CaIr6Ge3Si [P-6m2] | r2SCAN | occupation n_3p per Si atom: 2.7 | occupied Si 3p band centre relative to E_F: -5.60 eV
Y3GaSi3 [Imm2] | r2SCAN | spectral position of the reflectivity minimum: 410 nm | dip reflectance: 41 %
Co2SiO4 [Imma] | r²SCAN+U | occupation n_3d per Co atom: 7.2 | DOS-weighted average of E − E_VBM over occupied Co 3d states: -2.78 eV | occupation n_3p per Si atom: 0.9 | DOS-weighted average of E − E_VBM over occupied Si 3p states: -5.85 eV | occupation n_2p per O atom: 5.2 | DOS-weighted average of E − E_VBM over occupied O 2p states: -4.10 eV
orthorhombic BiCu5S4 [Pmmn] | r2SCAN | N(E_F) including spin-orbit coupling: 0.04 per eV per atom
trigonal PbZnMnF6 [P-31c] | r²SCAN+U | mean atoms-in-molecules (AIM) basin volume for Pb: 22.5 Å3 | mean atoms-in-molecules (AIM) basin volume for Zn: 8.6 Å3 | mean atoms-in-molecules (AIM) basin volume for Mn: 10.0 Å3 | mean atoms-in-molecules (AIM) basin volume for F: 15.5 Å3
orthorhombic LaCuAuGa2 [Imm2] | r2SCAN | calculated E_g (with SOC): 0.00 eV
rhombohedral Co2Ni3Pt [R-3m] | r2SCAN (remark: metallic, and in good metals electrons carry most of the heat) | bulk/shear modulus ratio: 2.60 | longitudinal speed of sound: 5.33 km s⁻¹ | transverse acoustic velocity: 2.68 km s⁻¹ | Debye velocity: 3.01 km s⁻¹ | Debye characteristic temperature: 397 K | minimum lattice thermal conductivity κ_min: 1.2 W m-1 K-1
rhombohedral Zr3Pt4 [R-3] | r2SCAN | g(E_F): 0.49 per eV per atom
trigonal gold diantimonide (AuSb2) [P-3m1] | r²SCAN+rVV10 | volume: 24 Å3/atom [experiment: AuSb2 (Fm-3m): volume 24.57 Å³/atom (diffraction)]
tetragonal LaPdZnGe2 [I-4m2] | r2SCAN | bare Drude plasma energy: 4.15 eV | smallest principal value of unscreened ħω_p: 3.72 eV | lowest plasmon energy: 14.76 eV | threshold photon energy ħω_ib for interband absorption: 0.43 eV | percentage of solar radiation absorbed by an opaque slab: 46 % | visible light transmission (VLT) through a 10 nm film: 26 %
monoclinic HgIF [P2_1/m] | r²SCAN+rVV10 | calculated smallest direct gap: 1.28 eV | calculated E_g (with SOC): 0.94 eV
monoclinic Mg2Au5 [C2/c] | r2SCAN | 400–700 nm absorption cross section per volume of a sphere in water in the small-particle limit: 23 μm²/μm³ | 700–1350 nm absorption cross section per volume of a sphere in water in the small-particle limit: 2.0 μm²/μm³
Ca2Ru3RhSi4 [P-4m2] | r2SCAN | ρλ along the worst axis: 24.0 ×10⁻¹⁶ Ω m²
orthorhombic BaAu5Ga3 [Cmcm] | r2SCAN | interband imaginary permittivity ε″ at 3 eV: 8.4 | interband imaginary permittivity ε″ at 5 eV: 5.5
orthorhombic ZrPdZn2 [Cmcm] | r2SCAN | N_4d(E_F) of Zr in states/(eV·Zr atom): 1.70 | N_4d(E_F) of Pd in states/(eV·Pd atom): 0.22 | N_3d(E_F) of Zn in states/(eV·Zn atom): 0.019
monoclinic Cs2VBr4F2 [C2/m] | r²SCAN+U+rVV10 | occupation n_2p per F atom: 5.5 | DOS-weighted average of E − E_VBM over occupied F 2p states: -4.50 eV
orthorhombic YCoIn2 [Cmcm] | r2SCAN | mean atoms-in-molecules (AIM) basin volume for Y: 17.0 Å3 | mean atoms-in-molecules (AIM) basin volume for Co: 18.1 Å3 | mean atoms-in-molecules (AIM) basin volume for In: 24.7 Å3
C11H16BrClNOPt [P-1] | r²SCAN+rVV10 | electron DOS mass m_de: 4.8 m_e | effective density of states in the conduction band at 300 K: 2.6e+20 cm⁻³ | energy separation between the two lowest conduction bands: 0.08 eV | density-of-states mass m_d* for holes: 13 m_e | hole effective density of states (Nv) at 300 K: 1.1e+21 cm⁻³ | ΔE(VB1–VB2): 0.11 eV
tetragonal Sc2HfAl9 [P4/mmm] | r2SCAN | calculated bandgap: 0.0 eV
orthorhombic Ce2UN4 [Pbam] | r2SCAN | calculated E_g (with SOC): 0.00 eV
PdSbTe [P21/c] | r²SCAN+rVV10 | L* (CIELAB colour): 80 | a*: -1 | b* (CIELAB color): 0.00 | chroma (C*_ab): 1
monoclinic Ni7Pd5 [C2/m] | r2SCAN | shear modulus G: 65.9 GPa | modulus of elasticity: 177 GPa | ν: 0.34 | volumetric mass density: 10.3 g cm⁻³ | modulus of hydrostatic compression: 185 GPa | universal elastic anisotropy index: 0.87
PdPt2AgB [P4/mmm] | r2SCAN | occupation n_2p per B atom: 2.5 | occupied B 2p band centre relative to E_F: -5.35 eV
LiTlGa2Cl8 [R-3] | r²SCAN+rVV10 | in-plane (ab) electron effective mass: 0.99 m_e | m_e* along c: 6.1 m_e